Computed values

PdSe (P42/mbc); r2SCAN0; ΔHf -0.56 eV per atom
zircon-type O4PYb; HSE; ΔHf -3.02 eV per atom [lab value: formation enthalpy -1937 kJ/mol, or -3.346 eV/atom (powder, 298 K, oxide-melt drop solution calorimetry)]
Al2Co3O12Si3 (Ia-3d); r2SCAN+U; ΔHf -2.64 eV per atom
α-Co2O4Si; r2SCAN+U; ΔHf -2.07 eV per atom [lab value: formation enthalpy -2.19 eV/atom (single crystal, 298 K)]
L12 PbPd3; revPBE+D3; ΔHf -0.32 eV per atom [lab value: formation enthalpy -118.4 kJ/mol (high-temperature direct synthesis calorimetry)]
tetragonal spinel Mn2O4Zn; PBE0; ΔHf -1.87 eV per atom [lab value: formation enthalpy -1337 kJ/mol (hetaerolite, 298.15 K)]
GeIn2Li2Se6 (Cc); B3LYP; ΔHf -0.84 eV per atom
MoPt2-type VPt2 (Immm); r2SCAN, corrected for spin-orbit coupling; ΔHf -0.60 eV per atom [lab value: formation enthalpy -111.6 kJ/mol (direct synthesis calorimetry at 1473 K)]
Al3LiN4Sr (P-1); rVV10; ΔHf -1.26 eV per atom
beta-Ba2O4Ti; r²SCAN; ΔHf -3.29 eV per atom [lab value: formation enthalpy -2243 kJ/mol, or -3.321 eV per atom]
TeYb (Fm-3m); rev-vdW-DF2; ΔHf -1.55 eV per atom
AlO3Sc perovskite; HSE06+D3; ΔHf -3.53 eV per atom